- ordered Sc$_{0.5}$Al$_{0.5}$N in R$\bar{3}$m, biaxially strained by -0.8% in the (0001) plane: LDA electron effective mass 0.35 electron masses
- cubic rubidium telluride: PBEsol electron effective mass 0.29 electron masses
- rock-salt magnesium sulfide: PBEsol electron effective mass 0.35 electron masses
- HfSiC$_{2}$ in P3m1, biaxially strained by +0.8% in the (0001) plane: TASK electron effective mass 0.31 electron masses
- zinc-blende gallium phosphide: LDA electron effective mass 0.31 electron masses; vs lab value: electron mass 0.25 m_e (n-type, cyclotron mass, B along [100], pulsed-field cyclotron resonance)
- Zn$_{3}$STe$_{2}$ in I$\bar{4}$m2: PBEsol electron effective mass 0.10 electron masses
- K5Na3S4 in P-43m: PBEsol electron effective mass 0.33 electron masses
- NaSbN$_{2}$ in R$\bar{3}$m: PW91+SOC electron effective mass 0.20 electron masses
- GaAl2N3 in I-4m2: PBEsol (remark: doubtful) electron effective mass 0.38 electron masses
- AlBPSb in P3m1: r2SCAN electron effective mass 0.26 electron masses
- ordered Ga$_{0.5}$Al$_{0.5}$P in P$\bar{4}$m2, biaxially strained by +2.4% in the (110) plane: PBE electron effective mass 0.34 electron masses
- CuAu-ordered In$_{0.5}$Ga$_{0.5}$P in P$\bar{4}$m2, biaxially strained by -2% in the (001) plane: PBEsol electron effective mass 0.09 electron masses; vs lab value: In0.5Ga0.5P (alloy, F-43m): electron mass 0.092 m_e (film, optically detected cyclotron resonance)
- cubic antiperovskite Ca$_{3}$NSb, -1.6% uniaxial deformation along [001]: PBEsol (remark: doubtful: the gap is so narrow that the bands may be inverted) electron effective mass 0.13 electron masses
- YScGaN3 in P3m1: mBJ electron effective mass 0.46 electron masses
- cubic strontium fluoride, biaxially strained by +1.5% in the (110) plane: PBEsol electron effective mass 0.51 electron masses
- fluorite CdF2 in Fm-3m, +2.4% biaxial strain in the (001) plane: LDA electron effective mass 0.36 electron masses; vs lab value: unstrained CdF2 (Fm-3m): electron mass 0.4 m_e
- ZnTe in F-43m: rSCAN electron effective mass 0.11 electron masses; vs lab value: electron mass 0.122 m_e (cubic)
- zinc-blende cadmium selenide, biaxially strained by +0.5% in the (001) plane: PBEsol electron effective mass 0.05 electron masses; vs lab value: CdSe (F-43m): electron mass 0.119 m_e (film, doped, 10.5 nm, 4.2 K, cyclotron resonance)
- NaCl-type barium telluride, +2% biaxial strain in (001), no Poisson relaxation: revPBE (remark: doubtful) electron effective mass 0.29 electron masses
- Ga$_{2}$AlN$_{3}$ (gallium aluminum nitride) in P3m1, biaxially strained by +2% in the (0001) plane: r2SCAN electron effective mass 0.20 electron masses
- ordered CdS$_{0.5}$Se$_{0.5}$ in P$\bar{4}$m2: WC electron effective mass 0.07 electron masses
- B$_{2}$NP in P3m1, biaxially strained by +0.75% in the (0001) plane: r2SCAN electron effective mass 0.41 electron masses
- Na2Te in Fm-3m, at 2 GPa: PBEsol electron effective mass 0.21 electron masses
- BN in F-43m, -2.4% uniaxial strain along [110]: WC electron effective mass 0.38 electron masses